Calculations on ordered In₀.₅Ga₀.₅Te [P3m1] with HSE06@PBE yield a calculated band gap of 0.83 eV.
With HSE06@PBE, we obtain for InGaAl6N8 [Pm] (+1.2% uniaxial strain along [010]) a calculated band gap of 3.82 eV.
With GW (G₀W₀@LDA), we obtain for rutile magnesium fluoride [P4₂/mnm] ((001) in-plane biaxial strain of -3.6%) a calculated band gap of 12.02 eV. Measurements on unstrained MgF2 (P42/mnm) find a band gap of 12.0 eV.
With HSE06@PBE, we obtain for C2 Hf1 Si1 [P6₃mc] a calculated band gap of 1.75 eV.
With GGA-PBEsol, we obtain for Ruddlesden-Popper strontium orthostannate [I4/mmm] (using the Sr₂ZrO₄ cell parameters) a calculated band gap of 2.54 eV. In experiments on unstrained Sr2SnO4 (Cmce), the optical gap is 4.6 eV (roughly, at an unstated temperature, by optical absorption).
Calculations on a nanosheet of As1 In1 S1 Te2 (using the InSbSTe₂ cell parameters) with GGA-PBE yield a calculated band gap of 0.38 eV.
Calculations on cubic nickel oxide with r2SCAN+rVV10 (remark: not the ground state) yield a calculated band gap of 0.95 eV. As measured, NiO (Fm-3m) has a band gap of 4.3 eV (rocksalt (cubic)).
With PBE0@PBE, we obtain for CuPt-ordered Ga₀.₅Al₀.₅As a calculated band gap of 1.96 eV.
Calculations on lead fluoride (PbF₂) [Fm3̄m] (+3% biaxial strain in (111), no Poisson relaxation) with HSE06@PBE yield a calculated band gap of 5.76 eV. Experimentally, unstrained PbF2 (CaF2 type, Fm-3m) has a band gap of 5.0 eV (approximate).
Calculations on ordered Mg₀.₅Cd₀.₂₅Zn₀.₂₅O [P4/mmm] ((100) in-plane biaxial strain of -1%) with GGA-PBE (remark: doubtful: the gap is so narrow that the bands may be crossed or inverted) yield a calculated band gap of 0.12 eV.
With optB88-vdW, we obtain for the Ru-Cu-Al compound RuCuAl₂ [Cmmm] a calculated band gap of 0.00 eV.
With r²SCAN, we obtain for B2 Ga3 P3 Sb2 [R3m] (at 4 GPa) a calculated band gap of 0.00 eV.
With GW (G₀W₀@PBE), we obtain for CdI2-type magnesium iodide ((0001) in-plane biaxial strain of +0.8%) a calculated band gap of 5.15 eV.
Calculations on Ga3AsSb2 [Imm2] (+1.8% shear strain between [010] and [001]) with GGA-PBEsol yield a calculated band gap of 0.00 eV.
Calculations on the rubidium lead iodide RbPb₂I₅ [I4/mcm] with HSE06 yield a calculated band gap of 2.67 eV.
Calculations on Al2 B1 Ga1 N4 [Aem2] with MS2 yield a calculated band gap of 3.26 eV.